Calculated properties

Formula  Symmetry  Case  Method  Remark  Theoretical VBM–CBM gap [eV]  measured
ordered NaMg₀.₅Zn₀.₅Sb  P4̄m2  -  B1WC  -  1.08  -
Mn₂CoIn  F4̄3m  under biaxial strain of -1% in the (111) plane  GGA-PBEsol  not the ground state  0.00  -
CaBi₂HfO₆  R3  -  RS-DDH  -  4.73  -
CuGa3As2Se2  P-4m2  -  HSE  -  0.94  -
Zr3ScIn2Al2  I4mm  -  TPSS  -  0.00  -
Pb₅SnS₅Te  P3m1  under biaxial strain of -2% in the (112̄0) plane  DFT-LDA  -  0.00  -
Rb₂K₂BeAsP  R3m  -  HSE  -  1.49  -
In₇P₆Sb  R3m  -  GGA-PBEsol  -  0.00  -
PbBr₃  C2/m  [100], [010] shear strain component = +2.25%  HLE16  -  2.09  -
PbCdTe₂  P3m1  -  LDA+SOC  doubtful: the gap is so narrow that the bands may be crossed or inverted  0.05  -
ordered Zr₀.₅Ti₀.₅F₃  Fm3̄m  -  SOGGA  not the ground state  0.00  -
Mg₆Ga₂N  Fm3̄m  -  HSE12s  -  0.00  -
NaCd₂InS₄  I4̄2m  -  ωB97X  -  6.84  -
RbAlPH  P6₃mc  under biaxial strain of +1.5% in the (0001) plane  B3LYP+SOC  -  3.51  -
LaCu2Au  P4/mmm  on the lattice of LaPd2Au  HSE  -  0.00  -
Sr₂HfS₄  Pbam  under uniaxial strain of -1% in the [010] direction  HSE  -  2.39  -
cubic perovskite BaMoO₃  Pm3̄m  under uniaxial strain of +0.5% in the [001] direction  PBEsol+DMFT  -  0.00  -
ordered Cd₀.₄Zn₀.₆Se  Imm2  -  HSE  -  1.90  -
palladium diselenide  P2₁/c  P = 1 GPa  HSE  -  0.00  PdSe2 (layered pentagonal, Pbca) at ambient pressure: band gap = 0.5 eV (optical transmission and reflection)
CsNa₂P  R3̄m  -  SCAN0  -  1.61  -
emplectite CuBiS₂  -  P = 4.5 GPa  TASK  -  0.97  CuBiS2 (Pnma) at ambient pressure: band gap = 1.65 eV
BaAg2Te2  P-3m1  -  r²SCANh  -  1.93  -
Zr₃NiAgCuAl₃  P6̄  -  r²SCAN  -  0.00  -
In2Si2O7  C2/m  +1% uniaxial strain along [001]  SOGGA  -  2.86  -
NbVW  I4mm  using the VCrW cell parameters  SCAN+rVV10  -  0.00  -
LaAgSb  P6̄m2  -  HSE  -  0.00  -
LiH4WNS4  I-4  -  GW (G0W0 from r²SCAN)  -  3.70  -
Pb3Sn2S2Se3  R3m  -1.5% biaxial strain in the (11-20) plane  rMS-RPBEl  -  0.00  -
AuSn₂In  I4̄m2  -  GGA-PBEsol  -  0.00  -
beryllium sulfide  P4₂/mnm  -  mBJ  -  4.52  BeS (F-43m): band gap = 5.5 eV
TeSnO4  P213  -  HSE  -  3.15  -
InGaPAs  P3m1  -  HISS  -  1.26  -